With DFT-r2SCAN, we obtain for LaAg₅F₈ (space group I4̄m2, #119) an a of 7.572 angstrom and a lattice parameter c of 7.459 angstrom.
With DFT-PBEsol, we obtain for a (112̄0) slab of CeAgGe (≈9-Å-thick layer) an a of 7.387 angstrom, a unit-cell edge length b of 7.788 angstrom, an average nearest-neighbor distance of 2.732 angstrom and a distance between the outermost atomic planes of 6.959 angstrom.
With DFT-r2SCAN, we obtain for BaHSeBr (space group Cmc21) an a of 5.435 angstrom, a unit-cell edge length b of 9.407 angstrom, a lattice parameter c of 9.627 angstrom, a volumetric mass density of 4.011 g/cm³, an average nearest-neighbor distance of 2.367 angstrom and a mean interatomic distance between bromine and its 13 nearest neighbouring atoms of 3.637 angstrom.
With DFT-r2SCAN, we obtain for chalcopyrite ZnSiN₂ an a of 4.440 angstrom and a lattice parameter c of 8.299 angstrom.
With DFT-r2SCAN, we obtain for a 2D slab of W₂Mo₃S₉Se an a of 3.196 angstrom, a unit-cell edge length b of 27.67 angstrom and a distance between the outermost atomic planes of 3.331 angstrom.
Calculations on Ca substituting for Mg in Mg2ScNi9 (space group R-3m) (1 in 6) with DFT-r2SCAN yield an a of 4.760 angstrom, a lattice parameter c of 23.50 angstrom, an average distance from the impurity site to the 15 nearest atoms of 2.884 angstrom and a relative change in mean atomic volume of 1.475 %.
Calculations on Mn₂Fe₅Co (space group I4mm, #107) with DFT-PBEsol yield an a of 3.926 angstrom, a lattice parameter c of 11.20 angstrom, a volumetric mass density of 8.618 g/cm³, an average nearest-neighbor distance of 2.404 angstrom and a minimum atomic pair distance r_min of 2.396 angstrom.
With DFT-r2SCAN, we obtain for phosphorus-site sulfur (S_P) in RuAsP (space group P2/m, #10) (12.5% S doping) an a of 5.264 angstrom, a unit-cell edge length b of 2.982 angstrom, a lattice parameter c of 6.048 angstrom, an average distance from the impurity site to the 4 nearest atoms of 2.443 angstrom and a relative change in mean atomic volume of 0.574 %.
With DFT-r2SCAN, we obtain for MnFe2Ni (space group P3m1) an a of 2.602 angstrom and a lattice parameter c of 8.420 angstrom.
Calculations on vanadium-site tantalum (Ta_V) in NaZr₂VF₁₁ (space group C2/m, #12) (sublattice concentration 1/4) with DFT-HSE06 yield an a of 9.246 angstrom, a unit-cell edge length b of 6.805 angstrom, a lattice parameter c of 7.835 angstrom, an average distance from the impurity site to the 6 nearest atoms of 2.165 angstrom and a relative change in mean atomic volume of 0.779 %.
Calculations on Pb₂Sn₄Se₅Te (space group P3m1, #156) with DFT-r2SCAN yield an a of 4.324 angstrom and a lattice parameter c of 21.67 angstrom.
Calculations on Gd substituting for Hf in rock-salt HfC (space group Fm-3m) (1 in 16) with DFT-PBEsol yield an a of 4.631 angstrom, an average distance from the impurity site to the 6 nearest atoms of 2.383 angstrom and a relative change in mean atomic volume of 1.591 %.
Calculations on germanium-site aluminum (Al_Ge) in Zr₂Fe₃Ge (space group P6₃/mmc, #194) (sublattice concentration 1/6) with DFT-r2SCAN yield an a of 5.018 angstrom, a lattice parameter c of 8.316 angstrom, an average distance from the impurity site to the 6 nearest atoms of 2.552 angstrom and a relative change in mean atomic volume of 0.098 %.
With DFT-PBEsol, we obtain for MnFe₃Co₃ (space group Fmm2, #42) an a of 2.759 angstrom, a unit-cell edge length b of 3.971 angstrom and a lattice parameter c of 27.69 angstrom.
Calculations on CaPtAl (space group Pbcm) with DFT-r2SCAN yield an a of 5.860 angstrom, a unit-cell edge length b of 7.517 angstrom and a lattice parameter c of 5.664 angstrom.
With DFT-r2SCAN, we obtain for InGaF₆ (space group R3̄, #148) an a of 5.103 angstrom and a lattice parameter c of 13.81 angstrom.
With DFT-r2SCAN, we obtain for LaPdGa₂Si (space group Imm2, #44) an a of 4.225 angstrom, a unit-cell edge length b of 4.240 angstrom, a lattice parameter c of 10.60 angstrom, a volumetric mass density of 7.222 g/cm³, an average nearest-neighbor distance of 2.646 angstrom and a minimum atomic pair distance r_min of 2.482 angstrom.
Calculations on sulfur-site phosphorus (P_S) in MoSTe (space group P6̄m2, #187) (sublattice concentration 1/8) with r2SCAN+rVV10 yield an a of 3.349 angstrom, a lattice parameter c of 13.17 angstrom, an average distance from the impurity site to the 3 nearest atoms of 2.453 angstrom and a relative change in mean atomic volume of -1.040 %.
Calculations on BaSrPt (space group P3m1, #156) with DFT-r2SCAN yield an a of 4.483 angstrom and a lattice parameter c of 7.328 angstrom.
Calculations on In₃Te₄ (space group P4̄3m, #215) with DFT-r2SCAN yield an a of 6.452 angstrom.
Calculations on Sb substituting for Ge (site 3 of 3) in Sn3Ge3Se2Te4 (space group P1) (1 in 6) with rVV10 yield an a of 4.341 angstrom, a unit-cell edge length b of 7.559 angstrom, a lattice parameter c of 12.00 angstrom, an average distance from the impurity site to the 6 nearest atoms of 3.150 angstrom and a relative change in mean atomic volume of 1.402 %.
Calculations on Bi substituting for S (site 2 of 3) in Cd3Zn4S3Te4 (space group R3m) (1 in 9) with DFT-r2SCAN yield an a of 4.241 angstrom, a lattice parameter c of 74.41 angstrom, an average distance from the impurity site to the 4 nearest atoms of 2.802 angstrom and a relative change in mean atomic volume of 1.597 %.
With DFT-HSE06, we obtain for SnHfGe₂O₇ (space group C2, #5) an a of 7.201 angstrom, a unit-cell edge length b of 8.765 angstrom, a lattice parameter c of 4.859 angstrom and a lattice angle β of the conventional cell of 100.8 deg.
Calculations on Pt substituting for Pd in PdAl (space group P213) (1 in 16) with DFT-r2SCAN yield an a of 4.865 angstrom, an average distance from the impurity site to the 13 nearest atoms of 2.788 angstrom and a relative change in mean atomic volume of 0.036 %.
With r2SCAN+D3(BJ), we obtain for Sn substituting for Zr in ZrS3 (space group P21/m) (1 in 8) an a of 5.142 angstrom, a unit-cell edge length b of 3.669 angstrom, a lattice parameter c of 9.096 angstrom, an average distance from the impurity site to the 8 nearest atoms of 2.765 angstrom and a relative change in mean atomic volume of 2.293 %.
With DFT-r2SCAN, we obtain for Co₂B (space group I4/mcm, #140) an a of 4.920 angstrom and a lattice parameter c of 4.261 angstrom. As measured, it has a = 5.014, c = 4.219 Å (Guinier powder XRD).
Calculations on titanium-site hafnium (Hf_Ti) in TiIrCo₂ (space group P4/mmm, #123) (sublattice concentration 1/8) with DFT-r2SCAN yield an a of 3.676 angstrom, a lattice parameter c of 3.670 angstrom, an average distance from the impurity site to the 12 nearest atoms of 2.646 angstrom and a relative change in mean atomic volume of 1.222 %.
Calculations on osmium-site tantalum (Ta_Os) in Rb₂OsF₂Br₄ (space group C2/m, #12) (sublattice concentration 1/4) with DFT-r2SCAN yield an a of 11.99 angstrom, a unit-cell edge length b of 7.560 angstrom, a lattice parameter c of 7.446 angstrom, an average distance from the impurity site to the 2 nearest atoms of 1.908 angstrom and a relative change in mean atomic volume of 0.783 %.
Calculations on vanadium-site iron (Fe_V) in VPd₃ (space group Pm3̄m, #221) (sublattice concentration 1/8) with DFT-r2SCAN yield an a of 3.879 angstrom, an average distance from the impurity site to the 12 nearest atoms of 2.748 angstrom and a relative change in mean atomic volume of -0.095 %.
With DFT-PBEsol, we obtain for VCo4Ga3 (space group I4/mmm) an a of 4.019 angstrom, a lattice parameter c of 11.37 angstrom, a volumetric mass density of 8.966 g/cm³, an average nearest-neighbor distance of 2.451 angstrom and a minimum atomic pair distance r_min of 2.448 angstrom.
With DFT-PBEsol, we obtain for an erbium dopant on an indium site in wolframite-type indium vanadate (space group P2/c, No. 13) (1 in every 4 substituted) an a of 4.792 angstrom, a unit-cell edge length b of 5.567 angstrom, a lattice parameter c of 4.977 angstrom, an average distance from the impurity site to the 6 nearest atoms of 2.258 angstrom and a relative change in mean atomic volume of 0.625 %.
With DFT-HSE06, we obtain for Ag2TeS2Se (space group Cmc21) an a of 11.50 angstrom, a unit-cell edge length b of 8.711 angstrom, a lattice parameter c of 6.597 angstrom, a volumetric mass density of 4.891 g/cm³, an average nearest-neighbor distance of 2.466 angstrom and a minimum atomic pair distance r_min of 2.375 angstrom.